## La5Ag4Si in P4/mmm
PET-OMAD-S (machine-learned potential) results
elastic constant C44: 19.18 GPa
ν_VRH: 0.389
polycrystalline P-wave velocity: 3.211 km/s
transverse elastic wave velocity in the polycrystal: 1.371 km/s
Debye characteristic temperature from elastic data: 155.8 K

## ZnRhTe in F-43m, lattice parameters set to MnRhTe values
SOGGA results
elastic constant C44: 23.36 GPa
ν_VRH: 0.425
polycrystalline P-wave velocity: 4.311 km/s
transverse elastic wave velocity in the polycrystal: 1.552 km/s
Debye characteristic temperature from elastic data: 199.2 K

## SrY3Mg4 in P4/mmm, lattice parameters set to SrCa3Mg4 values
PET-OMat-S (machine-learned potential) results
elastic constant C44: 24.20 GPa
ν_VRH: 0.260
polycrystalline P-wave velocity: 3.898 km/s
transverse elastic wave velocity in the polycrystal: 2.220 km/s
Debye characteristic temperature from elastic data: 230.1 K

## Hf4Ir2Co in R-3m
PET-OMat-S (machine-learned potential) results
elastic constant C44: 53.18 GPa
ν_VRH: 0.361
polycrystalline P-wave velocity: 3.974 km/s
transverse elastic wave velocity in the polycrystal: 1.852 km/s
Debye characteristic temperature from elastic data: 233.2 K

## Sc5IrGa2 in I4/mmm, on the lattice of Ti5IrGa2
MACE-MPA-0 (machine-learned potential) results
elastic constant C44: 58.01 GPa
ν_VRH: 0.400
polycrystalline P-wave velocity: 5.646 km/s
transverse elastic wave velocity in the polycrystal: 2.301 km/s
Debye characteristic temperature from elastic data: 308.7 K

## CaRh3Si2 in P6/mmm
PET-MAD-S 1.6 (machine-learned potential) results
elastic constant C44: 96.55 GPa
ν_VRH: 0.244
polycrystalline P-wave velocity: 6.389 km/s
transverse elastic wave velocity in the polycrystal: 3.719 km/s
Debye characteristic temperature from elastic data: 486.6 K

## CuIn3As2S2 in P-4m2
DFT (PBEsol) results
elastic constant C44: 32.25 GPa
ν_VRH: 0.331
polycrystalline P-wave velocity: 4.288 km/s
transverse elastic wave velocity in the polycrystal: 2.157 km/s
Debye characteristic temperature from elastic data: 248.7 K

## AgTaO3 in Pm-3m, on the lattice of KTaO3
DFT-LDA results
elastic constant C44: 58.39 GPa
ν_VRH: 0.314
polycrystalline P-wave velocity: 6.062 km/s
transverse elastic wave velocity in the polycrystal: 3.157 km/s
Debye characteristic temperature from elastic data: 456.6 K

## TaCu2 in I4/mmm
MACE-MPA-0 (machine-learned potential) results
elastic constant C44: 97.12 GPa
ν_VRH: 0.334
polycrystalline P-wave velocity: 4.325 km/s
transverse elastic wave velocity in the polycrystal: 2.159 km/s
Debye characteristic temperature from elastic data: 298.8 K

## Cu8Sn in I4/mmm
PET-OMat-S (machine-learned potential) results
elastic constant C44: 60.93 GPa
ν_VRH: 0.359
polycrystalline P-wave velocity: 4.465 km/s
transverse elastic wave velocity in the polycrystal: 2.091 km/s
Debye characteristic temperature from elastic data: 298.2 K

## CdPb3Se2Te2 in R3m
PET-MAD-S 1.6 (machine-learned potential) results
elastic constant C44: 21.94 GPa
ν_VRH: 0.333
polycrystalline P-wave velocity: 2.892 km/s
transverse elastic wave velocity in the polycrystal: 1.447 km/s
Debye characteristic temperature from elastic data: 154.7 K

## barium tin oxide (BaSnO3) in R-3m
SevenNet-0 (machine-learned potential) results
elastic constant C44: 18.38 GPa
ν_VRH: 0.333
polycrystalline P-wave velocity: 4.684 km/s
transverse elastic wave velocity in the polycrystal: 2.344 km/s
Debye characteristic temperature from elastic data: 310.0 K
experiment: BaSnO3 (Pm-3m): longitudinal speed of sound 6.373 km/s (polycrystal, 95% dense, ultrasonic pulse-echo), transverse speed of sound 3.81 km/s (at 95% of the theoretical density, at room temperature, by ultrasonic pulse-echo, on a sintered polycrystal), Debye temperature 497 K (single crystal, calorimetric, flux-grown, undoped); BaSnO3 (cubic, Pm-3m): Poisson's ratio 0.22 (ceramic)

## SrZnBiSb in I4/mmm
PET-OMat-S (machine-learned potential) results
elastic constant C44: 19.43 GPa
ν_VRH: 0.282
polycrystalline P-wave velocity: 3.037 km/s
transverse elastic wave velocity in the polycrystal: 1.673 km/s
Debye characteristic temperature from elastic data: 180.2 K

## Ca4Au3Sb in I4/mmm
PET-MAD-S 1.6 (machine-learned potential) results
elastic constant C44: 26.54 GPa
ν_VRH: 0.268
polycrystalline P-wave velocity: 3.362 km/s
transverse elastic wave velocity in the polycrystal: 1.892 km/s
Debye characteristic temperature from elastic data: 214.7 K

## Au2Ag3 in R-3m
EAM (force field) results
elastic constant C44: 27.39 GPa
ν_VRH: 0.376
polycrystalline P-wave velocity: 3.431 km/s
transverse elastic wave velocity in the polycrystal: 1.530 km/s
Debye characteristic temperature from elastic data: 200.6 K

## ordered Ba0.5Sr0.5TaO3 in P4/mmm
MACE-MPA-0 (machine-learned potential) results
elastic constant C44: 51.79 GPa
ν_VRH: 0.317
polycrystalline P-wave velocity: 5.680 km/s
transverse elastic wave velocity in the polycrystal: 2.941 km/s
Debye characteristic temperature from elastic data: 409.1 K